Calculated properties

Crystal & Symmetry & Method & Result & expt. \\
\hline
NaBC4O8 & I-42m & r²SCAN & maximum phonon frequency ω_max at the Gamma point (no NAC) 1814 cm^-1; position of the strongest Raman peak between 120 and 400 cm⁻¹ 155 cm^-1; Raman scattering efficiency of the strongest peak in the 120–400 cm⁻¹ range 35.6 10⁻⁹ per cm and steradian; total Raman scattering efficiency in the 120–400 cm⁻¹ range (excluding LO modes) 69.9 10⁻⁹ per cm and steradian; area of the most intense Raman band in the 120–400 cm⁻¹ range as a percentage of the full-spectrum area 10 % & - \\
GaO6SbSr2 & I4/m, No. 87 & r²SCAN & maximum phonon frequency ω_max at the Gamma point (no NAC) 784 cm^-1; ratio of strongest-line to total infrared intensity (I_max/I_tot) 23 %; integrated intensity of the strongest infrared band 1780 km/mol per formula unit; volume-normalized sum of all IR mode intensities 62.19 km/mol per Å³ & - \\
O2Se & P41212, No. 92 & r²SCAN+rVV10 & maximum phonon frequency ω_max at the Gamma point (no NAC) 853 cm^-1 & - \\
P3Rb2Rh4 & I4/mmm, No. 139 & r²SCAN & maximum phonon frequency ω_max at the Gamma point (no NAC) 396 cm^-1; frequency of the lowest-lying optical mode 44 cm^-1; frequency ω for in-phase motion of rubidium and its periodic copies 71 cm^-1 & - \\
KNaRhH5 & Ama2 & r²SCAN & maximum phonon frequency ω_max at the Gamma point (no NAC) 2037 cm^-1; ν (strongest IR line) 1494 cm^-1; ratio of strongest-line to total infrared intensity (I_max/I_tot) 45 %; integrated intensity of the strongest infrared band 3754 km/mol per formula unit; volume-normalized sum of all IR mode intensities 75.47 km/mol per Å³ & - \\
SnSb & P-3m1 & r²SCAN+rVV10 & maximum phonon frequency ω_max at the Gamma point (no NAC) 144 cm^-1 & - \\
Au3GeSr & P4/nmm, No. 129 & r²SCAN & maximum phonon frequency ω_max at the Gamma point (no NAC) 228 cm^-1; frequency of the lowest-lying optical mode 20 cm^-1; frequency ω for in-phase motion of strontium and its periodic copies 95 cm^-1 & - \\
CrPSi & C2/m, No. 12 & r²SCAN & maximum phonon frequency ω_max at the Gamma point (no NAC) 520 cm^-1; frequency of the lowest-lying optical mode 192 cm^-1; phonon ω_rms 302 cm^-1 & - \\
F6LiSb & R-3, No. 148 & r²SCAN+rVV10 & maximum phonon frequency ω_max at the Gamma point (no NAC) 644 cm^-1; position of the strongest Raman peak between 120 and 400 cm⁻¹ 293 cm^-1; Raman scattering efficiency of the strongest peak in the 120–400 cm⁻¹ range 17.7 10⁻⁹ per cm and steradian; total Raman scattering efficiency in the 120–400 cm⁻¹ range (excluding LO modes) 34.7 10⁻⁹ per cm and steradian; area of the most intense Raman band in the 120–400 cm⁻¹ range as a percentage of the full-spectrum area 15 % & - \\
Cs2SrMgBr6 & P-3m1 & r²SCAN+rVV10 & maximum phonon frequency ω_max at the Gamma point (no NAC) 271 cm^-1; Raman shift of the most intense peak 152 cm^-1; dS/dΩ of the strongest Raman line with ω > 50 cm⁻¹ 72.3 10⁻⁹ per cm and steradian; total Raman scattering efficiency above 50 cm⁻¹ (excluding LO modes) 137.1 10⁻⁹ per cm and steradian; integrated intensity of the strongest Raman peak relative to the total above 50 cm⁻¹ (LO modes excluded) 53 % & - \\
BC4KN4 & I41/a, No. 88 & r²SCAN & maximum phonon frequency ω_max at the Gamma point (no NAC) 2301 cm^-1; position of the strongest Raman peak between 120 and 400 cm⁻¹ 121 cm^-1; Raman scattering efficiency of the strongest peak in the 120–400 cm⁻¹ range 52.5 10⁻⁹ per cm and steradian; total Raman scattering efficiency in the 120–400 cm⁻¹ range (excluding LO modes) 134.5 10⁻⁹ per cm and steradian; area of the most intense Raman band in the 120–400 cm⁻¹ range as a percentage of the full-spectrum area 13 % & - \\
AlGe2NaO6 clinopyroxene & - & r²SCAN & maximum phonon frequency ω_max at the Gamma point (no NAC) 954 cm^-1; position of the strongest Raman peak between 700 and 1400 cm⁻¹ 882 cm^-1; Raman scattering efficiency of the strongest peak in the 700–1400 cm⁻¹ range 63.2 10⁻⁹ per cm and steradian; total Raman scattering efficiency in the 700–1400 cm⁻¹ range (excluding LO modes) 97.3 10⁻⁹ per cm and steradian; area of the most intense Raman band in the 700–1400 cm⁻¹ range as a percentage of the full-spectrum area 20 % & - \\
LiSi4Ti4 & Pm, No. 6 & r²SCAN & maximum phonon frequency ω_max at the Gamma point (no NAC) 548 cm^-1; frequency of the lowest-lying optical mode 148 cm^-1; phonon ω_rms 303 cm^-1 & - \\
CsF & P63/mmc, No. 194 & r²SCAN & maximum phonon frequency ω_max at the Gamma point (no NAC) 235 cm^-1; position of the strongest Raman peak between 120 and 400 cm⁻¹ 132 cm^-1; Raman scattering efficiency of the strongest peak in the 120–400 cm⁻¹ range 14.6 10⁻⁹ per cm and steradian; total Raman scattering efficiency in the 120–400 cm⁻¹ range (excluding LO modes) 14.6 10⁻⁹ per cm and steradian; area of the most intense Raman band in the 120–400 cm⁻¹ range as a percentage of the full-spectrum area 100 % & CsF (Fm-3m): highest zone-centre phonon 127 cm⁻¹ (film, far-infrared transmission) \\
IN3Rb2 & I4/mmm, No. 139 & r²SCAN+rVV10 & maximum phonon frequency ω_max at the Gamma point (no NAC) 2111 cm^-1; position of the strongest Raman peak between 120 and 400 cm⁻¹ 161 cm^-1; Raman scattering efficiency of the strongest peak in the 120–400 cm⁻¹ range 445.4 10⁻⁹ per cm and steradian; total Raman scattering efficiency in the 120–400 cm⁻¹ range (excluding LO modes) 445.4 10⁻⁹ per cm and steradian; area of the most intense Raman band in the 120–400 cm⁻¹ range as a percentage of the full-spectrum area 80 % & - \\
cubic BaCl2 & Fm-3m & r²SCAN & maximum phonon frequency ω_max at the Gamma point (no NAC) 164 cm^-1; position of the strongest Raman peak between 120 and 400 cm⁻¹ 164 cm^-1; Raman scattering efficiency of the strongest peak in the 120–400 cm⁻¹ range 147.1 10⁻⁹ per cm and steradian; total Raman scattering efficiency in the 120–400 cm⁻¹ range (excluding LO modes) 147.1 10⁻⁹ per cm and steradian; area of the most intense Raman band in the 120–400 cm⁻¹ range as a percentage of the full-spectrum area 100 % & - \\